Computed values

formula & symmetry & system & measured & method & remark & mean atomic volume [Å^3/atom] \\
\hline
GaAlO$_3$ & Cm & -1.5% biaxial strain in the (001) plane & - & PBEsol & - & 10 \\
GaInAs2 & C2/m & - & - & PET-OMAD-S (machine-learned potential) & - & 21 \\
PtNiSi$_2$ & Pmn2$_1$ & -1.2% biaxial strain in the (010) plane & - & PBE & - & 14 \\
Ge$_3$Hf$_3$N$_8$ & P$\bar{6}$ & - & - & PBE & - & 15 \\
MoSe3 & Pm-3m & - & - & PBE & - & 30 \\
InAlN2 & P3m1 & -1% uniaxial strain along [0001] & - & SevenNet-l3i5 (machine-learned potential) & - & 13 \\
ordered W$_{0.5}$Mo$_{0.5}$N & C2/m & - & - & PET-MAD-S 1.6 (machine-learned potential) & - & 10 \\
ZrVC2 & P4/mmm & -1.5% biaxial strain in the (001) plane & - & r²SCAN & - & 11 \\
Au$_7$GeSi & P3m1 & - & - & PBE & - & 18 \\
Ag2AuSn & Pm & - & - & PBE & - & 20 \\
zincblende SnC & - & - & - & r²SCAN & - & 16 \\
Pt2Pd2GeSi3 & Pm & +1.5% uniaxial strain along [001] & - & r²SCAN & - & 15 \\
bcc Co & - & - & Co (Fm-3m): volume 11.13 Å³/atom (291 K, diffraction) & optB86b-vdW & - & 11 \\
LuAu$_2$ & I4/mmm & - & - & MACE-MPA-0 (machine-learned potential) & - & 20 \\
trigonal K$_2$GeF$_6$ & - & -0.75% uniaxial strain along [0001] & unstrained K2GeF6 (P-3m1): volume 14.13 Å³/atom (diffraction) & LDA & - & 13 \\
PtPb$_2$ & I4/mcm & - & - & LDA & - & 23 \\
ZrMoN$_2$ & R$\bar{3}$m & - & - & PBE & - & 11 \\
SrHfO3 & P4mm & - & - & PET-OMat-S (machine-learned potential) & - & 14 \\
AuAgCd$_2$ & Pmm2 & - & AuAgCd2 (Fm-3m): volume 18.35 Å³/atom (diffraction) & PBEsol & - & 18 \\
Eu$_5$Co$_2$C$_6$ & R$\bar{3}$m & - & - & PBE+U & - & 18 \\
Li2TaNbO6 & R3 & R3 order with 25% unlike pairs & - & PBE & - & 11 \\
ZrWMo$_2$S$_8$ & Pmm2 & - & - & GFN1-xTB (tight binding) & doubtful: it relaxed to a cell whose proportions differ from the given one's by over 8% & 18 \\
Ti$_3$WSi$_8$ & Cm & - & - & r²SCAN & - & 14 \\
ordered Cd$_{0.5}$Zn$_{0.5}$O & P$\bar{4}$m2 & - & - & PET-MAD-S 1.6 (machine-learned potential) & - & 14 \\
Au$_4$N$_3$Cl$_3$ & C2 & +2% uniaxial strain along [010] & - & PET-OMat-S (machine-learned potential) & - & 20 \\
TiWO5 & I4mm & - & - & PBE & - & 18 \\
VRuSi & F$\bar{4}$3m & - & - & PBEsol & - & 15 \\
Cd2SeTe & R3m & - & - & RPBE & - & 34 \\
3R-MoSe$_2$ & - & - & - & LDA & - & 20 \\
dhcp Al & P6$_3$/mmc & +1% biaxial strain in the (0001) plane & unstrained Al (Fm-3m): volume 16.41 Å³/atom (diffraction) & MEAM (force field) & - & 17 \\
CuAu-ordered GaSb$_{0.5}$As$_{0.5}$ & - & - & - & PBEsol & - & 26 \\
ZnSiN$_2$ & R3m & - & - & PBEsol & - & 10 \\